DFT (PBEsol) run on InGaAl2B2Sb6 in C2 finished: cell volume per atom = 26 Å³ per atom
DFT (PBEsol) run on Al3IrNb2 in P63/mmc, No. 194 finished: cell volume per atom = 15 Å³ per atom
DFT (PBEsol) run on OPbSb2Sr3 in I4mm, No. 107 finished: cell volume per atom = 29 Å³ per atom
DFT (r2SCAN) run on Cu2In2TeSeS2 in P1 finished: cell volume per atom = 24 Å³ per atom
DFT (LDA) run on HfZrAg2 in Cmm2 finished: cell volume per atom = 18 Å³ per atom
r2SCAN+D3(BJ)-ATM run on AgCuS in Pnma finished: cell volume per atom = 17 Å³ per atom; vs expt.: AgCuS (Pmc21): volume = 17.63 Å³/atom (120 K, diffraction)
DFT (r2SCAN) run on C3Y2Zr in C2/m, No. 12 finished: cell volume per atom = 15 Å³ per atom
GFN1-xTB (tight binding) run on Pb2TeSe in Pmmm finished: cell volume per atom = 28 Å³ per atom
DFT (PBEsol) run on CdPb5S6 in P-3m1, No. 164 finished: cell volume per atom = 25 Å³ per atom
MACE-MPA-0 (machine-learned potential) run on Pd2Te3 in P-3m1, No. 164 finished: cell volume per atom = 24 Å³ per atom
CHGNet 0.3.0 (machine-learned potential) run on FeMnO6Sc2 in R-3, No. 148 (remark: not the ground state) finished: cell volume per atom = 11 Å³ per atom
DFT (r2SCAN) run on As2BRb3 in C2/c, No. 15 finished: cell volume per atom = 35 Å³ per atom; vs expt.: volume = 34.62 Å³/atom (diffraction)
DFT (PBEsol) run on BiIn3Sn in C2/m, No. 12 finished: cell volume per atom = 27 Å³ per atom
MACE-MPA-0 (machine-learned potential) run on CoCu5Y6 in Immm, No. 71 finished: cell volume per atom = 21 Å³ per atom
DFT (PBEsol) run on Ag2CaMg4 in P42/mnm, No. 136 finished: cell volume per atom = 22 Å³ per atom
rev-vdW-DF2 run on InSbO3 in R-3 finished: cell volume per atom = 17 Å³ per atom